In3Se2S2 [C2/m, no. 12] | r2SCAN | calculated direct band gap: 1.48 eV
B1 barium monoselenide | r²SCAN+rVV10 | calculated direct band gap: 2.51 eV [experiment: smallest direct gap = 3.66 eV (NaCl type, single crystal, 2 K, direct gap at X point)]
RuAsP [P2/m, no. 10] | HSE06 | calculated direct band gap: 1.52 eV | calculated Eg^SOC: 0.69 eV [experiment: RuAsP (phase not stated): optical gap = 0.8 eV (298 K, approximate, sintered powder, diffuse reflectance)]
Na2CoGaO4 [Pc] | HSE06 | calculated direct band gap: 3.38 eV | density: 3.71 g/cm³ | decomposition energy (negative if stable): 45 meV per atom
Ca2PN3 [Cmce, no. 64] | HSE06 | calculated direct band gap: 3.94 eV
zinc-blende manganese monotelluride | HSE06 | calculated direct band gap: 2.79 eV | calculated Eg^SOC: 2.65 eV [experiment: MnTe (zincblende, F-43m): band gap = 3.18 eV (film, 10 K), band gap = 3.2 eV (film)]
BaHgS2 [Pmc2_1, no. 26] | r²SCANh | calculated direct band gap: 2.06 eV | calculated Eg^SOC: 1.99 eV | density: 5.88 g/cm³ | decomposition energy (negative if stable): -32 meV per atom [experiment: density = 5.92 g/cm³ (measured density)]
Ca2SnCl6 [P-31m, no. 162] | HSE06 | calculated direct band gap: 4.47 eV
Cs2Al2O(PO4)2 [P-1, no. 2] | HSE06 | calculated direct band gap: 6.93 eV
LiVOF3 [P2_1, no. 4] | r²SCAN+U | calculated direct band gap: 1.08 eV
AlGeSe3 [R-3, no. 148] | HSE06 | calculated direct band gap: 2.42 eV | calculated Eg^SOC: 2.00 eV
Gd3InO6 [Ia-3] | HSE06 | calculated direct band gap: 3.71 eV
wurtzite cadmium monosulfide [P6_3mc, no. 186] | r2SCAN | calculated direct band gap: 1.63 eV [experiment: band gap = 2.45 eV (wurtzite)]
Ag3BiTe3 [R-3, no. 148] | HSE06 | calculated direct band gap: 1.39 eV
Mg2GeSiN4 [I-42m, no. 121] | HSE06 | calculated direct band gap: 3.93 eV
SrY2F8 [C2/m, no. 12] | HSE06 | calculated direct band gap: 9.86 eV
dialuminum triselenide [Cc, no. 9] | HSE06 | calculated direct band gap: 2.92 eV [experiment: band gap = 3.1 eV]
ScInTe3 [Cmc2_1, no. 36] | HSE06 | calculated direct band gap: 1.27 eV
AgVP2S6 [P1] | HSE06 | calculated direct band gap: 1.88 eV
orthorhombic gallium iron oxide | HSE06 | calculated direct band gap: 3.86 eV [experiment: FeGaO3 (rhombohedral, R3c): band gap = 2.26 eV (film, nanostructure, UV-vis absorption)]
vacancy-ordered double perovskite rubidium hexachlorotellurate(IV) | HSE06 | calculated direct band gap: 3.45 eV
yttrium oxide carbodiimide [P6_3/mmc, no. 194] | HSE06 | calculated direct band gap: 5.19 eV
pyrochlore Ho2V2O7 | HSE06 (remark: 4f levels left out) | calculated direct band gap: 2.35 eV
dilithium metasilicate [Cmc2_1, no. 36] | HSE06 | calculated direct band gap: 7.56 eV
Sm4O4Se3 [Amm2, no. 38] | HSE06 (remark: 4f levels left out) | calculated direct band gap: 2.16 eV [experiment: band gap = 1.9 eV (diffuse reflectance)]
defect chalcopyrite zinc indium selenide | r2SCAN | calculated direct band gap: 1.50 eV [experiment: smallest direct gap = 1.82 eV (thiogallate, 300 K, optical)]
GeSiS4 [I-4, no. 82] | HSE06 | calculated direct band gap: 3.81 eV | calculated Eg^SOC: 3.57 eV
KLiBeH4 [P63] | HSE06 | calculated direct band gap: 6.52 eV
C4N4S3 [Pbcn, no. 60] | HSE06 | calculated direct band gap: 3.64 eV
LiMoS2 [P-1] | HSE06 | calculated direct band gap: 1.64 eV
HgAl2O(BO3)2 [R32, no. 155] | HSE06 | calculated direct band gap: 4.16 eV
PbSnO4 [I-4m2, no. 119] | r2SCAN | calculated direct band gap: 1.10 eV